Simulation summary

Task: estimate the mBJ result for Mg<sub>4</sub>HgCdS<sub>6</sub> (space group P3m1).
Answer: electron band mass 0.37 m₀

Task: estimate the AK13 result for AlCd<sub>2</sub>AgS<sub>4</sub> (space group I-42m).
Answer: average electronic part of the relative permittivity 4.553 and mean long-wavelength refractive index 2.134

Task: estimate the r²SCAN result for Na<sub>2</sub>KCsTe<sub>2</sub> (space group P4mm) (remark: without LO-TO splitting).
Answer: highest phonon wavenumber at q = 0 (without LO–TO splitting) 178 cm-1

Task: estimate the HISS result for Hf2ZrMoC4 (space group Pmmm) (on the lattice of Ti2ZrMoC4).
Answer: D(E) averaged from about 0.2 eV below to about 0.2 eV above E<sub>F</sub> 0.249 states/eV per atom

Task: estimate the GGA-PBEsol result for Rb<sub>2</sub>CsAt<sub>3</sub> (space group P-3m1).
Answer: Γ-point frequency of the computational cell's topmost phonon branch 80.52 cm-1

Task: estimate the optPBE-vdW result for CdAlZn<sub>4</sub>Ti<sub>6</sub> (space group C2/m).
Answer: D(E) averaged from about 0.4 eV below to about 0.4 eV above E<sub>F</sub> 1.021 states/eV per atom, spin polarization ratio near the Fermi energy -6.99 % and maximum atom-resolved spin moment 0.291 μB

Q: What does HSE give for CdCu<sub>2</sub>SiS<sub>4</sub> (space group Pmn2<sub>1</sub>)?
A: The volume per atom is 19.5 A^3/atom.
Experimentally, it has a volume of 19.24 Å³/atom (diffraction).

Q: What does r2SCAN+D3(BJ)-ATM+SOC give for Ta2O5 (space group C2/m) (+2% biaxial strain in the (100) plane)?
A: The volume per atom is 17.4 A^3/atom.
Measurements on unstrained Ta2O5 (Pmmm) find a volume of 12.73 Å³/atom (diffraction).